Calculated properties

Formula, Symmetry, Case, Functional, Remark, Calculated smallest direct gap [eV], experiment
zinc silicon nitride, "R3m, no. 160", "(11-20) surface plane, t_film = 7.6 Å", HSE06@PBE, -, 2.577, -
Pb5Se3Te2, "C2/m, no. 12", "(100) surface plane, t_film = 12.9 Å", HSE06, -, 1.122, -
rutile titanium dioxide, -, "(001) surface plane, t_film = 4.4 Å", HSE06, -, 3.068, "bulk TiO2 (rutile, P42/mnm): smallest direct gap 3.2 eV"
Pb5SeTe4, C2/m, "(100) surface, 19.8 Å film", vdW-DF-cx, -, 0.855, -
Zn3S2Se, "P3m1, no. 156", "(11-20) surface plane, t_film = 7.7 Å", HSE06, -, 3.460, -
Ga3AsSb2, Cmc21, "(110) surface, 12.4 Å film", r²SCAN, -, 1.274, -
zirconium titanate, "P21212, no. 18", "(001) surface plane, t_film = 11.4 Å", optB88-vdW, -, 2.469, "bulk ZrTiO4 (alloy, Pbcn): band gap 3.65 eV (diffuse reflectance at room temperature)"
tetragonal hafnium oxide, -, -, PBE, -, 4.756, HfO2 (phase not stated): smallest direct gap 5.9 eV
SiCO4, "Cc, no. 9", -, PBE0@PBE, -, 9.277, -
Ga2AlAs3, "I-4m2, no. 119", "(100) surface plane, t_film = 6.1 Å", HSEsol, -, 1.377, -
Pt3SeS5, R3, "sheet, 2 layers", HSE06, -, 1.400, -
indium monosulfide, "P63/mmc, no. 194", "atomically thin sheet, 1L", HSE06@PBE, -, 2.736, "bulk InS (β, orthorhombic): smallest direct gap 2.58 eV"
thortveitite-type cadmium pyrovanadate, -, "(110) surface plane, t_film = 16.6 Å", B3LYP, -, 4.439, -
AlB3N2P2, "Cm, no. 8", "(010) surface plane, t_film = 6.1 Å", PBEsol, -, 1.038, -
HfZr2Se6, "R-3, no. 148", -, HSE06@PBE, -, 1.968, -
TiSSe, "P63mc, no. 186", "atomically thin sheet, 4L", PBEsol, doubtful: the gap is so narrow that the bands may be crossed or inverted, 0.537, -
InGaSSe, "R3m, no. 160", "atomically thin sheet, 2L", PBE0@PBE, -, 2.679, -
BiSb3Se3Te3, "Cm, no. 8", "(010) surface plane, t_film = 8.3 Å", HSEsol, -, 1.587, -
rhombohedral LaAlO3, R-3c, "(11-20) surface, 10.7 Å film", PBE+D3, -, 3.642, "bulk LaAlO3 (R-3c): band gap 5.6 eV (single crystal, optical measurement)"
NaLiH4N2, "Fdd2, no. 43", "(010) surface plane, t_film = 6.3 Å", HSEsol, -, 3.466, -
Ga2Al3Sb5, C2, "(100) surface, 14.6 Å film", PBEsol, -, 0.432, -
Ge3Si, "P3m1, no. 156", "(11-20) surface plane, slab thickness 11.9 Å, H-passivated", PW91, -, 1.093, -
InAlO3, "C2/m, no. 12", -, WC, -, 2.482, -
In4AlGaAs6, "Cm, no. 8", "(010) surface plane, t_film = 18.9 Å", PBEsol, -, 0.515, -